DFT results

HSE06 gives Br2CrFGa [P4/mmm] (antiferromagnetic order between adjacent (100) planes) (remark: doubtful) a calculated band gap of 1.21 eV. HSE06 predicts that ZrTi2Pt3Si3 [P3m1] (+1% biaxial strain in the (0001) plane) has a calculated band gap of 1.72 eV. HSE06 gives BeCd3SeTe3 [Amm2] a calculated band gap of 1.76 eV. MVS predicts that Cd7Ir3 [Im-3m] has a calculated band gap of 0.00 eV. r2SCAN gives InScSr2Te4 [P2/m] a calculated band gap of 0.00 eV. rev-vdW-DF2 predicts that β-O2Te [Pbca] ((001)-plane biaxial strain: -4.5%) has a calculated band gap of 1.96 eV. Measurements on unstrained O2Te (Pbca) find an optical gap of 3.7 eV (optical absorption). r²SCAN0 predicts that C8H14O4 [P1] (+0.5% biaxial strain in the (010) plane) has a calculated band gap of 7.88 eV. PBEsol predicts that Ni2Cu4Al [R3m] (-1.6% biaxial strain in the (0001) plane) has a calculated band gap of 0.00 eV. CAM-B3LYP predicts that Pb5HgSe3Te3 [P3m1] has a calculated band gap of 2.86 eV. PBEsol gives ZrTi2C3 [Immm] (+1.2% shear strain between [100] and [001]) a calculated band gap of 0.00 eV. rev-vdW-DF2 predicts that Br6HfV [P-31m] (ferromagnetic alignment) has a calculated band gap of 0.15 eV. HSE06 predicts that hcp Ru [P63/mmc] (under uniaxial strain of +1.5% in the [11-20] direction) has a calculated band gap of 0.00 eV. Measurements on unstrained Ru (hexagonal, P63/mmc) find a band gap of 0 eV (a metal, no gap). HSE06 predicts that Al3MoC4 [R-3m] has a calculated band gap of 0.00 eV. r²SCAN+D3(BJ)-ATM gives AlCu4Sc5 [P4/mmm] (under uniaxial strain of +3% in the [100] direction) a calculated band gap of 0.00 eV. LDA gives Al9Cu4Rh2 [P-3m1] a calculated band gap of 0.00 eV. HSE06 gives NiAs-type MgTe [P63/mmc] a calculated band gap of 1.48 eV. As measured, MgTe (F-43m) has a band gap of 3.6 eV. PBEsol predicts that Cd2Si [Fm-3m] has a calculated band gap of 0.00 eV. HSE06+D3(BJ) predicts that C18H10F2N2O4 [P-1] (P = 3 GPa) has a calculated band gap of 0.00 eV. PBEsol predicts that F6MnPbZn [P312] has a calculated band gap of 1.80 eV. r²SCAN50 gives AgCuRb2Te2 [P-6m2] (at the lattice parameters of K2AgCuTe2) a calculated band gap of 3.98 eV. B1WC gives H7NPb2S [Cc] a calculated band gap of 2.19 eV. HSE06 predicts that BeGeNa2S4 [I-4] (at the lattice parameters of BeAg2GeS4) has a calculated band gap of 4.46 eV. M05 predicts that AgCl6Cs2Rh [Fm-3m] has a calculated band gap of 3.21 eV. HSE06 predicts that Mg4Pt2SrY [Amm2] (under uniaxial strain of -2% in the [100] direction) has a calculated band gap of 0.00 eV. AM05 predicts that YGaGe [P63/mmc] has a calculated band gap of 0.00 eV. HSE06 gives Ba2SeH2 [I4/mmm] (+1.6% uniaxial strain along [100], other dimensions held) a calculated band gap of 2.93 eV. HSE12 predicts that AlFe5Mn2 [I4/mmm] (remark: doubtful: it relaxed to a cell whose proportions differ from the given one's by over 8%) has a calculated band gap of 0.00 eV. LDA gives CGaNbW [Pm] a calculated band gap of 0.00 eV. r2SCAN gives Co2Mn2NiPdPt2 [C2/m] a calculated band gap of 0.00 eV. HSE06 gives Al2GeMnO6 [R3] (at the lattice parameters of MnAl2SnO6) a calculated band gap of 3.64 eV. r2SCAN gives CaHfNaNbO6 [F-43m] (at the lattice parameters of NaSrHfNbO6) a calculated band gap of 2.98 eV. vdW-DF2 gives IrIn2BiO8 [Cmmm] (+1.6% biaxial strain in the (001) plane, other dimensions held) a calculated band gap of 0.00 eV.